Calculated properties

Formula  Space group  Case  measured  Method  Remark  Result
luzonite-type Ga3InP4  P-43m, #215  -  -  PBE+D3  -  calculated maximum gap around the Fermi energy 1.372 eV; calculated E_LUMO − E_HOMO 1.372 eV
trigonal AlBN2  P3m1, #156  Ge_B center, on 1 of 9 sublattice sites  -  PBEsol  -  calculated maximum gap around the Fermi energy 1.989 eV; calculated E_LUMO − E_HOMO 0.000 eV
trigonal Cd2SSe  P3m1, #156  -  -  PBEsol  -  calculated maximum gap around the Fermi energy 0.621 eV; calculated E_LUMO − E_HOMO 0.621 eV
trigonal Mo2S3Se  P-3m1, #164  -  Mo2S3Se (alloy, P63/mmc): optical gap = 1.79 eV (1 layer, photoluminescence)  GFN1-xTB (tight binding)  doubtful: it relaxed to a cell whose proportions differ from the given one's by over 8%  calculated maximum gap around the Fermi energy 0.222 eV; calculated E_LUMO − E_HOMO 0.222 eV
trigonal Al3PAs2  P3m1, #156  -  -  WC  -  calculated maximum gap around the Fermi energy 1.256 eV; calculated E_LUMO − E_HOMO 1.256 eV
tetragonal SiGe  I-4m2, #119  Si_Ge^{×} center (next to 2 Ge and 2 Si), biaxial ε∥ = -0.8% on (001), 30 atoms/cell  Si0.5Ge0.5 (alloy, amorphous): optical gap = 1.43 eV (film, hydrogenated a-Si,Ge:H, about 50 at.% Ge, magnetron sputtered, Tauc plot)  HSE06@PBE  doubtful: the k-points may have missed a band edge, or a crossing of bands  calculated maximum gap around the Fermi energy 1.044 eV; calculated E_LUMO − E_HOMO 1.044 eV
cubic Mg3ZnTe4  P-43m, #215  -  -  PBE0  -  calculated maximum gap around the Fermi energy 3.506 eV; calculated E_LUMO − E_HOMO 3.506 eV
monoclinic YSc4GaN6  P2/m, #10  O_N center (site 2 of 4), on 1 of 12 sublattice sites  -  PBEsol  -  calculated maximum gap around the Fermi energy 0.382 eV; calculated E_LUMO − E_HOMO 0.000 eV
orthorhombic Ba2SrHf3O9  Cmmm, #65  F_O center (site 2 of 4), doped with 11.1% fluorine  -  TPSS  -  calculated maximum gap around the Fermi energy 3.689 eV; calculated E_LUMO − E_HOMO 0.000 eV
fluorite CaF2  -  Se_F center, on 1 of 16 sublattice sites  undoped CaF2 (Fm-3m): band gap = 12.0 eV (approximate value)  PBE0  doubtful: the cells may differ in a second way, such as a distortion that only some of them made, so their differences needn't come from the stated change  calculated maximum gap around the Fermi energy 5.495 eV; calculated E_LUMO − E_HOMO 0.000 eV
alpha-NaCoO2  -  -  -  vdW-DF-cx  -  calculated maximum gap around the Fermi energy 0.724 eV; calculated E_LUMO − E_HOMO 0.724 eV
monoclinic MgCdZnO3  Cm, #8  Ag_Cd center (site 1 of 2), doped with 16.7% silver  -  HSE06  doubtful  calculated maximum gap around the Fermi energy 1.247 eV